{"formula": "Ni2Pt", "sg": "P-3m1", "xc": "PET-OMat-S (machine-learned potential)", "modulus of rigidity (Hill average) [GPa]": 94.66, "Young's modulus (Voigt–Reuss–Hill average) [GPa]": 247.6, "stiffness matrix element C11 [GPa]": 367.9, "stiffness matrix element C12 [GPa]": 161.1, "stiffness matrix element C13 [GPa]": 128.3, "stiffness matrix element C33 [GPa]": 362.2}
{"formula": "Cd2Pb3SnS6", "sg": "P3m1", "xc": "HSE06 hybrid DFT", "computed band gap [eV]": 0.87}
{"formula": "ScO2", "sg": "C2/m", "case": "+1.2% biaxial strain in the (001) plane", "xc": "HSE12", "average volume per atom [Å^3/atom]": 10.6}
{"formula": "ZrTiFe2Ir2Ga2", "sg": "P-4m2", "xc": "r2SCAN meta-GGA", "average volume per atom [Å^3/atom]": 14.0}
{"formula": "C18H4Cl4N4S4", "sg": "P-1", "case": "at 2 GPa", "xc": "HSE06+D3", "unit-cell edge length a [Å]": 5.939, "lattice parameter b [Å]": 7.398, "unit-cell edge length c [Å]": 10.15, "volumetric mass density [g/cm³]": 2.126, "average nearest-neighbor distance ⟨dNN⟩ [Å]": 1.363, "observed": "C18H4Cl4N4S4 (P-1): a = 6.1, b = 7.63, c = 10.25 Å (single crystal, single-crystal X-ray diffraction, on the paper's own axes)"}
{"formula": "Au4SnSb", "sg": "P4mm", "xc": "DFT (PBEsol)", "volumetric mass density [g/cm³]": 14.05, "average nearest-neighbor distance ⟨dNN⟩ [Å]": 2.765, "unit-cell edge length a [Å]": 4.240, "unit-cell edge length c [Å]": 6.763, "Au-site bond distance averaged over the first neighbor shell [Å]": 2.936}
{"formula": "RbZnSeH", "sg": "R-3m", "xc": "PET-OMAD-S (machine-learned potential)", "remark": "without LO-TO splitting", "ω_max(Γ) [cm⁻¹]": 1630}
{"formula": "CsGeBiI6", "sg": "P-31c", "xc": "TASK", "direction-averaged hole mass mh (harmonic mean) [m0]": 8.946}
{"formula": "TiW3S7Te", "sg": "P3m1", "xc": "rVV10", "ΔHf [eV per atom]": -0.85}
{"formula": "cubic Laves phase NpNi2", "xc": "r²SCAN+SOC", "electronic DOS in a window of about ±0.2 eV centered on the Fermi energy [states/eV per atom]": 1.267, "maximum local spin moment [μB]": 3.349, "max. abs. orbital moment on a single atom [μB]": 2.133}
{"formula": "Zr2CoGe", "sg": "P2_1/m", "case": "(010) plane strained biaxially by +1%", "xc": "vdW-DF3-opt2", "average volume per atom [Å^3/atom]": 17.6}
{"formula": "Co2NiSn", "sg": "P4/mmm", "case": "fixed Co2NiGa cell", "xc": "r2SCAN meta-GGA", "remark": "without LO-TO splitting", "ω_max(Γ) [cm⁻¹]": 332}
{"formula": "Na3TeF", "sg": "Pm-3m", "case": "+0.5% biaxial strain in the (001) plane", "xc": "WC", "computed band gap [eV]": 2.10}
{"formula": "InAl3N2As2", "sg": "Cmm2", "xc": "DFT-LDA", "remark": "doubtful: it includes the strain energy of another functional's geometry", "ΔHf [eV per atom]": -0.54}
{"formula": "alpha-PbO2-type germanium dioxide", "xc": "HSE06 hybrid DFT", "volumetric mass density [g/cm³]": 6.374, "average nearest-neighbor distance ⟨dNN⟩ [Å]": 1.864, "unit-cell edge length a [Å]": 4.308, "lattice parameter b [Å]": 5.316, "unit-cell edge length c [Å]": 4.761, "average Ge-site bond length (7 nearest neighbors) [Å]": 2.036, "observed": "GeO2 (amorphous): density = 3600 kg/m³"}
{"formula": "Mo3Co3Cu", "sg": "R3m", "case": "at 8 GPa", "xc": "DFT (PBEsol)", "electronic DOS in a window of about ±0.2 eV centered on the Fermi energy [states/eV per atom]": 1.066, "spin polarization P close to the Fermi level [%]": -2.64, "maximum local spin moment [μB]": 0.752}